Computed values

Crystal	Space group	Theory	Remark	Static k value	experiment
MgTe	F-43m	PBE	-	8.0	MgTe (β, wurtzite, P63mc): static permittivity 6.1
Al4As3P	P-43m	PBEsol	doubtful	11.3	-
AlGaInP3	P3m1	PBEsol	doubtful	12.5	-
M-yttrium orthotantalate	-	PBEsol	-	19.3	-
Al3InO6	R3	PBE	-	12.5	-
LiNaO6Ta2	R3	PBEsol	-	17.1	-
MgS	F-43m	PBE	-	6.7	MgS (rock salt, Fm-3m): static permittivity 11
CsZnBr3	P63/mmc	PBEsol	-	10.6	-
SnGe2S3Se3	P31m	PBE+D3(BJ)	doubtful	21.8	-
B2CsNa4O6Rb	Pmm2	PBE	-	7.8	-
fluorite cadmium difluoride	Fm-3m	PBEsol	-	8.2	static permittivity 8 (cubic fluorite, radio-frequency impedance)
O6Sr2TiZr	P4mm	PBE	-	59.8	-